Within PW91, ordered W0.75Mo0.25Si2 in P2/m, No. 10 is found to have a DOS within ~0.4 eV of EF of 0.125 states/eV per atom.

K2ClBr in R-3m (+1.6% biaxial strain in the (0001) plane, other dimensions held) was studied in PBE, where its calculated band gap equals 4.4 eV.

SbAlP2 in P-4m2, No. 115 was studied in PBEsol, where its mass per unit volume equals 3.579 g/cm^3, its average nearest-neighbor distance equals 2.448 Å, its lattice parameter a equals 3.965 Å, its unit-cell parameter c equals 6.220 Å and its mean bond length between the Sb site and its 4 nearest neighbours equals 2.688 Å.

Within PET-OMat-S (machine-learned potential), ordered Na0.5Li0.5S in P3m1, No. 156 (+1% equibiaxial strain in (0001)) is found to have an atomic volume of 20 Å³ per atom.

KNaMg2As2 in P4mm was studied in TPSS, where its electron effective mass m* equals 0.15 mₑ.

Experiment gives ZnSe (F-43m) a volume of 22.55 Å³/atom (diffraction). Within LAK, zinc blende ZnSe in F-43m, No. 216 is found to have an atomic volume of 24 Å³ per atom.

RuPtO4 (ruthenium platinum oxide) in Cmmm, No. 65 (uniaxially strained by +1.5% along [010]) was studied in SevenNet-l3i5 (machine-learned potential), where its atomic volume equals 11 Å³ per atom.

AlBiSc2O6 (aluminum bismuth scandium oxide) in R32, No. 155 was studied in MACE-MPA-0 (machine-learned potential), where its atomic volume equals 13 Å³ per atom.

In experiments on SrLuCuS3 (Cmcm), a = 3.91, b = 12.942, c = 10.019 Å (polycrystal, powder X-ray diffraction, on the paper's own axes). SrLuCuS3 (strontium lutetium copper sulfide) in Cmcm, No. 63 (+3% equibiaxial strain in (001)) was studied in r2SCAN, where its lattice parameter a equals 4.011 Å, its lattice parameter b equals 13.37 Å, its unit-cell parameter c equals 9.882 Å, its mass per unit volume equals 5.295 g/cm^3, its average nearest-neighbor distance equals 2.513 Å and its minimum first-shell coordination distance d_min of Sr equals 3.053 Å.

In the lab, MgO (Fm-3m) shows a shear modulus of 128 GPa (recommended reference value G0, fully dense), a Young's modulus of 310 GPa (NaCl type, polycrystal), a Poisson's ratio of 0.18 (298 K), a longitudinal speed of sound of 9.65 km/s (295 K, Voigt-Reuss-Hill average of measured elastic constants) and a transverse speed of sound of 6.041 km/s. Within rigid-ion Morse (force field), periclase (magnesia) is found to have a shear modulus (VRH average) of 101.0 GPa, an E_VRH of 252.5 GPa, a total energy per atom referenced to the wurtzite (B4) structure of -135.4 meV atom⁻¹, an isotropic Poisson ratio (VRH) of 0.250, a longitudinal wave velocity of the polycrystalline aggregate of 9.292 km s⁻¹ and a transverse wave speed cT in a polycrystalline solid of 5.363 km s⁻¹.

AsFeO3 in R3m, No. 160 (+2.25% shear, axes [1-100] and [0001]) was studied in PBE, where its magnetic moment per atom equals 0.0 μB per atom.

In experiments on ZrGeO4 (I41/a), the highest zone-centre phonon is 802 cm⁻¹ (powder, Raman spectroscopy). Within PBEsol, ZrGeO4 (zirconium orthogermanate) in I-4m2, No. 119 (remark: without LO-TO splitting) is found to have an ω_max(Γ) of 717 cm^-1.